According to DFT (r2SCAN), Sc2TlInSe4 (space group P2/m) has a reciprocal of the direction-averaged inverse hole effective mass of 0.226 m_e. At the DFT (r2SCAN) level, BaZrNi2Sb2 (space group R3m) shows a V/N of 23.7 A^3/atom. At the rigid-ion Morse (force field) level, tetragonal perovskite BaTiO3 (remark: doubtful) shows a V/N of 12.8 A^3/atom. Experimentally, it has a volume of 12.86 Å³/atom (diffraction). At the DFT (r2SCAN) level, Nb3NiO8 (space group Cm) (using the V3NiO8 cell parameters) (remark: doubtful: a control may not isolate what it is meant to, or may not be quite as described) shows a highest spin moment of any atom of 1.286 Bohr magnetons. At the PET-OMat-S (machine-learned potential) level, CoPtAs (space group F-43m) (using the CoNiAs cell parameters) shows a v_L (polycrystal) of 5.508 km s⁻¹, a polycrystalline transverse sound velocity of 1.955 km s⁻¹ and a Debye temperature (elastic) of 279.6 K. At the DFT (PBEsol) level, InB3N4 (space group Cm) shows a unit-cell parameter a of 6.601 angstrom, a b-axis lattice constant of 2.631 angstrom, a c of 9.631 angstrom, a mass per unit volume of 4.131 g/cm³, an average nearest-neighbour interatomic distance of 1.540 angstrom and a β (conventional cell) of 102.2 °. According to PET-OMat-S (machine-learned potential), TiCoNi2Al4 (space group P4/mmm) has a V/N of 13.0 A^3/atom. At the DFT (PBEsol) level, inverse Heusler Mn2CoAl (space group F-43m) (remark: doubtful) shows a V/N of 11.2 A^3/atom. At the Stillinger-Weber (force field) level, Cd5SSeTe3 (space group R3m) shows a G_H of 24.21 GPa, a polycrystalline Young's modulus (Hill) of 62.08 GPa, an elastic tensor component C11 of 81.33 GPa, an elastic tensor component C12 of 31.53 GPa, an elastic tensor component C13 of 28.88 GPa and an elastic tensor component C33 of 86.63 GPa. At the DFT (r2SCAN) level, MgZrS2 (space group P63/mmc) shows a mass per unit volume of 4.225 g/cm³, an average nearest-neighbour interatomic distance of 2.589 angstrom, a unit-cell parameter a of 3.561 angstrom, a c of 12.86 angstrom and a mean bond length between the S site and its 6 nearest neighbours of 2.610 angstrom. According to DFT (LDA), Nb2TaIrO8 (space group Imm2) has a density of electronic states g(E) within roughly 0.4 eV on either side of the Fermi level of 0.372 states/eV per atom. At the DFT (LDA) level, B2 CoSi shows a magnetization M of 0.17 Bohr magnetons per atom. At the MN12-SX level, Mg2HfGeO6 (space group R3) (under uniaxial strain of +1.2% in the [0001] direction) shows a theoretical minimum direct band gap of 5.879 eV. According to DFT (LDA), Hf2TiGeO8 (space group Cmmm) has a theoretical minimum direct band gap of 1.563 eV. At the r²SCAN+D3(BJ) level, Sn (space group Cmcm) (under biaxial strain of +3% in the (001) plane) (remark: doubtful: the gap is so narrow that the bands may be crossed or inverted) shows a theoretical E_gap of 0.08 eV. In experiments on unstrained Sn (α), the band gap is 0.0 eV (300 K, direct). At the DFT (r2SCAN) level, Yb2H3Br (space group P-3m1) shows a formation energy per atom of -1.26 eV atom⁻¹. According to DFT (r2SCAN), CoNi2Al3 (space group P4/mmm) has a V/N of 11.6 A^3/atom. At the hybrid DFT (HSE06) level, CaCdPH (space group P63mc) (under biaxial strain of -1% in the (0001) plane) shows an ε_zz (z normal to the (0001) plane) of 0.921 %. At the DFT (PBEsol) level, HgZn3Se4 (space group I-42m) (remark: without LO-TO splitting) shows a highest optical phonon frequency at Γ of 228 cm⁻¹. According to DFT (PBEsol), FeCoAl2 (space group I41/amd) has a magnetocrystalline anisotropy K per atom (K > 0 for an easy axis) of -0.007 meV/atom, a MAE per unit volume (positive for easy-axis anisotropy) of -0.099 MJ/m³, an orbital part of the moment on the most strongly magnetic element of 0.028 Bohr magnetons, an energy relative to the P4/mmm ordering with 33% unlike pairs of -1.952 meV/atom, a Poisson's ratio from the Hill-averaged bulk and shear moduli of 0.246 and a v_L (polycrystal) of 7.531 km s⁻¹. According to DFT (PBEsol), CuZn2AlTe4 (space group Aem2) has a conduction-band effective mass of 0.10 m_e. At the TPSS level, Mg5Pd4Pt (space group P4/mmm) (remark: doubtful) shows a density of electronic states g(E) within roughly 0.2 eV on either side of the Fermi level of 0.273 states/eV per atom. According to DFT (r2SCAN), RuMo4Ni (space group P3m1) has a density of electronic states g(E) within roughly 0.2 eV on either side of the Fermi level of 0.894 states/eV per atom. At the SG4 level, zinc-blende InSb (under biaxial strain of -1.6% in the (110) plane) shows a total energy per atom referenced to zero strain of 4.372 meV/atom and a ⟨σ_∥⟩ (tension positive) of -1.292 GPa. According to DFT (PBEsol), Ir6GaAl5 (space group Cmmm) has a V/N of 13.4 A^3/atom. According to r²SCAN+D3(BJ), MgCu2F12 (space group P-4m2) (P = 2 GPa) has a reciprocal of the direction-averaged inverse hole effective mass of 1.744 m_e. According to WC, NiHgF6 (space group R-3) has a lowest zone-centre optic mode frequency (negative when imaginary) of 102.5 cm⁻¹. According to GW (G0W0@r²SCAN), PbWO4 (space group I41/amd) has a theoretical E_gap of 5.76 eV. Experimentally, PbWO4 (scheelite, I41/a) has a band gap of 3.9 eV. At the B3PW91 level, super-tetragonal BiFeO3 (under uniaxial strain of +2.4% in the [110] direction) (remark: doubtful: the step to a band edge, which was taken from another method's bands, may not hold here) shows a theoretical E_gap of 3.32 eV. According to MS-B86bl, Co2Al3 (space group P63/mmc) (P = 6 GPa) has a V/N of 13.9 A^3/atom. According to DFT (PBEsol), Fe4CoTl5 (space group P4/mmm) has a magnetization M of 1.01 Bohr magnetons per atom. According to vdW-DF3-opt2, Sc4C2SbAs (space group P-6m2) (under biaxial strain of +1% in the (11-20) plane) has a V/N of 17.1 A^3/atom.